1. BiGeSbTe4, 2D sheet, biaxially strained in plane by +2%: WC (remark: doubtful) ionization potential 4.78 eV
2. CoFe2Ni (space group P-6m2): GGA-PBEsol (remark: doubtful) net moment 1.57 μB per atom
3. AlAs3Ga2 (space group P3m1), (10-10)-plane biaxial strain: -2.4%: LDA (remark: without LO-TO splitting) top optical phonon 389 cm⁻¹
4. NbS2Se2W, 2D sheet, biaxially strained in plane by -0.75%: r2SCAN+rVV10 density of states within about 0.2 eV of the Fermi level 0.491 states/eV per atom
5. Hf2NbO8Zr (space group Pmm2), uniaxial strain ε = -0.75% along [100]: GGA-PBE longest distance from Nb to its first shell of neighbours 2.049 Å, mean transverse strain 0.261 %
6. Br6CsGe2Rb (space group P4/mmm): SevenNet-0 (machine-learned potential) lowest optical phonon at the zone centre (negative if imaginary) -105.0 cm⁻¹
7. indium(I) iodide (space group Cmcm), under 1.5 GPa pressure: HSE06@PBE theoretical band gap 1.31 eV
8. MnP-type nickel monosilicide, +3% (001) biaxial strain, out-of-plane dimension fixed: GGA-PBE theoretical band gap 0.00 eV [expt.: unstrained NiSi (Pnma): band gap 0 eV (metallic, no gap)]
9. SrAg2As2 (space group I4/mmm): GGA-PBE volume 22.8 Å³ per atom
10. LaInO3 (space group R-3c), -2% uniaxial strain along [0001]: GGA-PBEsol energy relative to the unstrained cell 2.767 meV/atom, uniaxial stress, positive in tension -3.170 GPa
11. lanthanum(III) selenide (space group R-3m): r2SCAN+rVV10 theoretical band gap 2.28 eV [expt.: La2Se3 (I-43d): band gap 2.3 eV]
12. ruthenium tetraboride (space group Pnnm), under 8 GPa pressure: GGA-PBEsol density of states within about 0.2 eV of the Fermi level 0.249 states/eV per atom
13. ScGaAlN3 (space group P3m1), +1.8% shear strain between [1-100] and [11-20]: GLLB-SC (remark: doubtful) mean electron mass 0.54 electron masses
14. P3TaVW (space group Cm): vdW-DF-cx density of states within about 0.2 eV of the Fermi level 0.429 states/eV per atom
15. Al2CoRu (space group P4/mmm), P4/mmm site ordering, fraction of unlike pairs = 33%: MACE-MPA-0 (machine-learned potential) volume 12.7 Å³ per atom
16. Mn7Pt15Zn6 (space group P-3m1): GGA-PBE volume 15.0 Å³ per atom
17. O3-NaO2Sc, (0001)-plane biaxial strain: +3%: GGA-PBEsol volume 12.2 Å³ per atom [expt.: unstrained NaO2Sc (R-3m): volume 11.77 Å³/atom (diffraction)]
18. cubic double perovskite barium magnesium tungstate, (001)-plane biaxial strain: -0.8%: GGA-PBEsol static permittivity 20.8 [expt.: unstrained Ba2MgWO6 (complex perovskite, Fm-3m): static permittivity 19 (at microwave frequency)]
19. Ga5N6Y (space group P3m1): GGA-PBEsol (remark: doubtful: it includes the strain energy of another functional's geometry) energy of formation -0.82 eV per atom
20. PbO, sheet, +0.5% biaxial strain in its plane: GGA-PBEsol electron affinity 2.09 eV
21. PdAg3Au2Sn2 (space group Pm), -0.5% biaxial strain in the (010) plane: PET-OMat-S (machine-learned potential) volume 18.8 Å³ per atom
22. Nb2VN3 (space group Immm), at 4.5 GPa: r²SCAN net moment 0.27 μB per atom
23. Al4Ni3Pt (space group P4/mmm): GGA-PBEsol energy of formation -0.74 eV per atom
24. C2TaZr (space group R-3m): r²SCAN (remark: doubtful: it includes the strain energy of another functional's geometry) energy relative to the P-3m1 order -40.89 meV/atom